- trigonal CeThON₂ (space group P3m1): r2SCAN meta-GGA volume 15.4 Å3/atom
- Li2O (space group I41/amd): r2SCAN meta-GGA volume 10.7 Å3/atom [lab value: Li2O (Fm-3m): volume = 8.19 Å³/atom (diffraction)]
- CsCl-type FeCo: r2SCAN meta-GGA volume 11.4 Å3/atom [lab value: volume = 11.66 Å³/atom (diffraction)]
- orthorhombic ScMgB₄ (space group Immm): r2SCAN meta-GGA volume 9.8 Å3/atom
- KAgGeS3 (space group Pc): revTPSS volume 25.2 Å3/atom
- hexagonal Y₅Ge₃ (space group P6₃/mcm): r2SCAN meta-GGA volume 25.2 Å3/atom
- orthorhombic BeAl₂Se₄ (space group Pnma): r2SCAN+rVV10 volume 19.6 Å3/atom
- rhombohedral Na₂Ca₂N (space group R3̄m): r2SCAN meta-GGA volume 28.9 Å3/atom
- monoclinic Cu₂Hg₃Ga₂S₂Cl₆ (space group C2/c): HSEsol volume 27.5 Å3/atom
- orthorhombic Pt₂IrTeSe₅ (space group Pnma): r2SCAN meta-GGA volume 23.6 Å3/atom
- orthorhombic Sc₂NbRu₃ (space group Cmmm): r2SCAN meta-GGA volume 16.1 Å3/atom
- trigonal InSn₄Sb₇ (space group P3m1): r2SCAN+rVV10 volume 29.2 Å3/atom
- Cs3InSb2 (space group Immm): r2SCAN+rVV10 volume 51.6 Å3/atom
- LiGaGe2N4 (space group I-4): r2SCAN meta-GGA volume 10.9 Å3/atom
- cubic NiRh₃Si₈ (space group Pm3̄m): r2SCAN meta-GGA volume 14.5 Å3/atom
- orthorhombic LaBiO₂S (space group Cmcm): HSE06 hybrid DFT volume 18.4 Å3/atom